[DFT-r2SCAN] cubic NbC [Fm-3m], using the VC cell parameters (remark: without LO-TO splitting): highest Γ-point phonon frequency = 763 cm⁻¹
[vdW-DF-C09] B1 CdO: volume per atom = 13 Å³ per atom; vs lab value: volume 12.95 Å³/atom (diffraction)
[PET-OMAD-S (machine-learned potential)] monoclinic Sn₂Cu₃Ag₃ [Pm], ε_[100] = +1%, uniaxial: strain energy per atom = 0.290 meV atom⁻¹, tension-positive uniaxial stress = 0.573 GPa
[DFT (LDA)] tetragonal PbCdSe₂ [P4mm]: electronic density of states near the Fermi level (within about 0.2 eV) = 0.170 states/eV per atom, average band velocity magnitude at EF = 5.941 10⁵ m/s
[HSE06@PBE] cubic CsCl [Pm-3m], -4.5% biaxial (110) strain at constant perpendicular cell length: theoretical direct gap Eg,dir = 6.245 eV; vs lab value: unstrained CsCl (Pm-3m): band gap 8.3 eV
[DFT-PBE] rhombohedral NiFe₅O₈ [R-3m], +0.75% biaxial strain parallel to (10-10) (remark: not the ground state; doubtful: the run may have ended in a false, metastable or unconverged electronic or spin state): density = 5.547 g/cm^3, mean nearest-neighbour distance = 1.941 Å, smallest first-neighbour distance of iron = 1.921 Å, largest Fe–ligand distance in the first coordination shell = 1.982 Å, out-of-plane strain normal to (10-10) = -0.377 %
[PBE+D3(BJ)] In6TeSe2S3 [Cm], -2.4% uniaxial strain along [100]: lattice parameter a = 6.778 Å, lattice parameter b = 12.12 Å, unit-cell parameter c = 8.653 Å, density = 5.196 g/cm^3, mean nearest-neighbour distance = 2.605 Å, smallest first-neighbour distance of sulfur = 2.550 Å
[PET-OMAD-S+D3(BJ) (machine-learned potential)] orthorhombic Cd₄SSe₂Te [Pmm2]: GH = 13.65 GPa, aggregate Young's modulus Y (VRH) = 37.83 GPa
[GW (G₀W₀@PBEsol)] wurtzite BeTe [P6₃mc]: theoretical direct gap Eg,dir = 3.679 eV; vs lab value: BeTe (zinc blende, F-43m): smallest direct gap 4.1 eV (300 K, optical reflection)
[PET-OMat-S (machine-learned potential)] rhombohedral Zn₄CdAu₂Pt [R-3m]: formation enthalpy = -0.2 eV atom⁻¹
[DFT-PBEsol] Ba2PSbO6 [Fm-3m]: Debye temperature (elastic) = 480.0 K
[DFT-r2SCAN] marcasite-type RuP₂: formation enthalpy = -0.7 eV atom⁻¹